{"formula": "Nb4 Ni1 Pt3 Si8", "sg": "I-42m", "xc": "SOGGA", "computed E_g [eV]": 0.0}
{"formula": "S6 Se4 Sn5", "sg": "P-3m1", "case": "neutral V_S defect (site 2 of 3), periodic cell with 45 atoms", "xc": "r²SCAN+D3(BJ)", "computed maximum gap around the Fermi energy [eV]": 0.681, "computed HOMO-LUMO gap [eV]": 0.681, "experiment": "undoped SnS1.2Se0.8 (alloy, P-3m1): optical gap = 1.71 eV (300 K, piezoreflectance)"}
{"formula": "C8 Ta7 V1", "sg": "P-1", "case": "neutral v_Ta defect (site 4 of 4), 32-atom simulation cell, with respect to the elemental phases", "xc": "DFT-HSE06", "remark": "doubtful: it includes the strain energy of another functional's geometry", "energy of formation [eV]": 5.0}
{"formula": "O2 Se1", "sg": "Pmc21", "case": "Bi_Se defect (site 2 of 2), 1 in every 8 substituted", "xc": "HSE06+D3(BJ)", "computed HOMO-LUMO gap [eV]": 2.196, "net spin magnetisation per cell [μ_B]": 1, "maximum local spin moment [μ_B]": 0.683}
{"formula": "La1 Rh1 Sb2", "sg": "C2/m", "case": "neutral Sb_i defect, periodic cell with 32 atoms", "xc": "DFT-r2SCAN", "density of states within about 0.4 eV of the Fermi energy [states/eV per atom]": 0.516}
{"formula": "Au1 Cu3 Pd2", "sg": "P4/mmm", "case": "(1 1 0)-oriented surface, 6.4 Å slab", "xc": "DFT-HSE06", "remark": "doubtful: it includes the strain energy of another functional's geometry", "surface energy [J/m^2]": 1.3}
{"formula": "Hf2VS4Te2", "case": "sheet", "xc": "vdW-DF2", "work function Φ [eV]": 5.6}
{"formula": "Zr2Pd9Ge", "sg": "P4/mmm", "case": "neutral Ge-on-Pd antisite (site 2 of 4), 24-atom cell", "xc": "DFT-HSE06", "density of states within about 0.4 eV of the Fermi energy [states/eV per atom]": 0.398}
{"formula": "As1 In4 P3", "sg": "Pmm2", "xc": "DFT-r2SCAN", "computed maximum gap around the Fermi energy [eV]": 0.750, "computed HOMO-LUMO gap [eV]": 0.750}
{"formula": "Cu1 In3 P2 S2", "sg": "P-4m2", "xc": "vdW-DF3-opt2", "computed HOMO-LUMO gap [eV]": 0.000}
{"formula": "C1 Hf3 N2 Nb1", "sg": "Imm2", "xc": "MACE-MPA-0 (machine-learned potential)", "formation enthalpy [eV atom⁻¹]": -1.2}
{"formula": "Cu1 O2", "sg": "R-3m", "case": "atomically thin sheet, 4-layer-thick film", "xc": "DFT (LDA)", "density of states within about 0.2 eV of the Fermi energy [states/eV per atom]": 1.067}
{"formula": "Bi6 Ca1 La1", "sg": "P4/mmm", "xc": "HSE03", "remark": "doubtful", "density of states within about 0.4 eV of the Fermi energy [states/eV per atom]": 0.538}
{"formula": "Pt2Si", "sg": "I4/mmm", "case": "Li substituting for Pt, 1 in 32", "xc": "DFT-r2SCAN", "length of lattice vector a [Å]": 3.941, "c [Å]": 5.960, "average nearest-neighbor distance at the 10-coordinate dopant site [Å]": 2.688, "ΔV_atom/V_atom [%]": -0.184}
{"formula": "MoSi2-type Ti2Pd", "sg": "I4/mmm", "case": "(1 0 1)-oriented surface, 14.7 Å slab", "xc": "DFT-r2SCAN", "work function Φ [eV]": 3.2}
{"formula": "Te3 Zr1", "case": "neutral Zr_Te defect (next to 4 Zr) in a sheet, periodic cell with 32 atoms", "xc": "EV93", "remark": "doubtful", "work function Φ [eV]": 4.5}